At the PBE level, PtPd2NiSi4 [Pm] (-2.4% biaxial strain in the (001) plane, other dimensions held) shows a mean NN distance of 2.370 angstrom, a shortest bond length from Si to its first coordination sphere of 2.331 angstrom and a maximum distance from Si to its first-shell neighbors of 2.790 angstrom. At the PBE level, CoBC [P-6m2] (at 6 GPa) shows a lattice parameter a of 2.723 angstrom, a c-axis length of 3.521 angstrom, a density ρ of 6.005 g/cc, a mean NN distance of 1.835 angstrom, a shortest bond length from Co to its first coordination sphere of 2.360 angstrom and a maximum distance from Co to its first-shell neighbors of 2.360 angstrom. According to PET-OMat-S (machine-learned potential), TiVO₄ [Pnc2] (-3% uniaxial strain along [001], other dimensions held) has a strain energy E_s of 9.604 meV/atom and a stress along the uniaxial loading direction (positive for tension) of -10.16 GPa. According to BLYP, ordered Ga₀.₈Al₀.₂N [R-3m] has a cell volume per atom of 10.0 Å^3/atom. According to GFN1-xTB (tight binding), In₆P₅As [P3m1] has a cell volume per atom of 26.9 Å^3/atom. At the PBE level, willemite-II trisilicon tetranitride (+3.38% shear strain between [001] and [110]) (remark: without LO-TO splitting) shows a highest Γ-point phonon frequency of 917 cm-1. As measured, unstrained Si3N4 (P63/m) has a highest zone-centre phonon of 1047 cm⁻¹ (Raman). At the PBE+D3 level, orthorhombic Cu2GeSe3 [Imm2] shows an electronic DOS in a window of about ±0.2 eV centered on the Fermi energy of 0.148 states/eV per atom. At the PBE level, Li₂ZnTiH₈ [P-1] (-1.5% uniaxial strain along [001]) (remark: doubtful) shows an electron effective mass of 1.49 m_0. At the r²SCAN level, Au₂PCl [R3m] shows a cell volume per atom of 22.4 Å^3/atom. According to PET-OMAD-S (machine-learned potential), Au3Bi3In2Sn [P3m1] (+1% biaxial strain in the (0001) plane) has a strain energy E_s of 0.572 meV/atom and a mean biaxial stress (tension positive) of 0.337 GPa. According to AM05, an isolated sheet of MnBi₂S₄ (+1% biaxial strain in its plane) has a maximum local spin moment of 4.478 μ_B. At the r²SCAN level, shandite-type Co₃Sn₂S₂ (no spin) (remark: doubtful: it includes the strain energy of another functional's geometry) shows an energy difference ΔE relative to the calculation started from ferromagnetic (FM) order of 52.06 meV per Co atom.